crystal; space group; case; theory; remark; result; experiment
TaRe3S4Se4; P3m1; -; r2SCAN+D3(BJ); doubtful; formation enthalpy -0.48 eV atom⁻¹; -
tetragonal La2MgY; P4mm; -; HSE06; -; incompressibility 30 GPa; -
tetragonal CuPd2Pt; P4/mmm; -; PET-MAD-S 1.6 (machine-learned potential); without LO-TO splitting; highest Γ-point phonon frequency 227 cm⁻¹; -
trigonal As4GeSTe6; P-3m1; -; r2SCAN+rVV10; -; volume per atom 26.8 Å3/atom; -
orthorhombic S; C2221; -; HSE06+D3(BJ); -; computed band gap 2.78 eV; S (Fddd): band gap 2.65 eV (direct)
MgZn2S3; R3m; -; PET-OMat-S+D3(BJ) (machine-learned potential); -; volume per atom 20.4 Å3/atom; -
tetragonal AgPtTi; I4mm; -; OFR2; -; volume per atom 15.9 Å3/atom; -
Ti3Bi; Pm-3n; -; PET-OMAD-S (machine-learned potential); -; "Voigt–Reuss–Hill shear modulus 27.81 GPa; E_VRH 76.92 GPa; second-order elastic constant C11 194.0 GPa; second-order elastic constant C12 67.38 GPa; second-order elastic constant C44 14.84 GPa; Poisson's ratio from the Hill-averaged bulk and shear moduli 0.383"; -
FeO; P42/mmc; on the lattice of CuO; PBEsol; without LO-TO splitting; highest Γ-point phonon frequency 557 cm⁻¹; unstrained FeO (rock salt, Fm-3m): highest zone-centre phonon 320 cm⁻¹ (inelastic neutron scattering)
wurtzite CdSe; P63mc; -; r2SCAN; -; computed min. direct gap 1.088 eV; band gap 1.74 eV (300 K)
monoclinic Rb2S2ScSe2Y; P2/m; -; HSE06; -; computed band gap 2.73 eV; -
hexagonal Br2FLa; P63/mmc; same cell size and shape as LaFI2; HSE06+D3; -; computed band gap 5.39 eV; -
tetragonal Nb2SbTi; P42/mmc; -; r2SCAN+D3(BJ)-ATM+SOC; -; computed band gap 0.00 eV; -
tetragonal CoFe2Ni2Pt; P4mm; -2.4% biaxial strain in (110), no Poisson relaxation; HSE06; doubtful: it relaxed to a cell whose proportions differ from the given one's by over 8%; total magnetic moment per atom 1.75 Bohr magnetons per atom; -
β-O5V2; P21/m; -; PET-MAD-S 1.6+D3(BJ) (machine-learned potential); -; lowest optical phonon frequency at Γ (imaginary shown as negative) 97.18 cm⁻¹; -
orthorhombic GaN4Sc2Y; Cmmm; -; r2SCAN; without LO-TO splitting; highest Γ-point phonon frequency 627 cm⁻¹; -
BaMg2InGa; Fmm2; -; r2SCAN; -; "lattice constant a 6.780 Å; cell length b 6.809 Å; unit-cell edge length c 12.06 Å; mass density 4.421 g/cc; ⟨d_NN⟩ 2.961 Å; mean interatomic distance between barium and its 16 nearest neighbouring atoms 3.759 Å"; -
tetragonal Pt3RhZn4; P4/mmm; -; HSE06; -; incompressibility 189 GPa; -
tetragonal AlSnTi2; I-4m2; -; PET-OMat-S (machine-learned potential); -; formation enthalpy -0.35 eV atom⁻¹; -
rhombohedral ordered InAs0.25Sb0.75; R3m; -; LDA; -; mean density of states in a window of roughly ±0.2 eV centred on E_F 0.051 states/eV per atom; -
monoclinic GeSc2Te4; C2/m; -; PET-MAD-S 1.6 (machine-learned potential); -; "Tr(κ_L)/3 at 300 K 1.062 W m-1 K-1; directionally averaged lattice thermal conductivity at 300 K without isotope scattering 1.066 W m-1 K-1"; -
B2 HK; -; -2.4% isotropic strain within the (001) plane; optPBE-vdW; -; computed min. direct gap 3.712 eV; -
tetragonal BrO2PbSb; I4mm; -; HSE12s; -; computed min. direct gap 3.140 eV; BrO2PbSb (alloy, I4/mmm): band gap 2.67 eV (UV/Vis diffuse reflectance)
trigonal Au3RbTe2; P-3m1; -; r2SCAN; -; "lowest optical phonon frequency at Γ (imaginary shown as negative) 14.51 cm⁻¹; mean electronic dielectric constant ε_∞ 6.272; polarization-averaged long-wavelength refractive index 2.505; optical birefringence (extraordinary minus ordinary) -0.211"; -
rhombohedral AlHgPSe; R3m; -; PBEsol; -; incompressibility 68 GPa; -
Cd2HgZnSe4; Cm; -; PET-OMat-S (machine-learned potential); -; volume per atom 28.4 Å3/atom; -
rhombohedral ordered Ba0.5Sr0.5F; R-3m; -1.5% isotropic strain within the (0001) plane; BLYP; -; volume per atom 29.0 Å3/atom; -
hexagonal AsBaCu; P-6m2; -; vdW-DF2; -; volume per atom 27.9 Å3/atom; -
rhombohedral Ge2SSe3Sn2; R3m; -; r2SCAN+rVV10; doubtful: the k-points may have missed a band edge, or a crossing of bands; computed band gap 0.35 eV; -
Rb2PdOSe; Imm2; +3.6% shear strain between [010] and [001]; r2SCAN; -; lowest optical phonon frequency at Γ (imaginary shown as negative) 50.30 cm⁻¹; -
tetragonal Al5RhY; P4/mmm; -; vdW-DF-cx; doubtful: it includes the strain energy of another functional's geometry; formation enthalpy -0.62 eV atom⁻¹; -
orthorhombic Ca4F4SeTe; Cmmm; +2% isotropic strain within the (001) plane; PET-OMAD-S (machine-learned potential); -; volume per atom 18.4 Å3/atom; -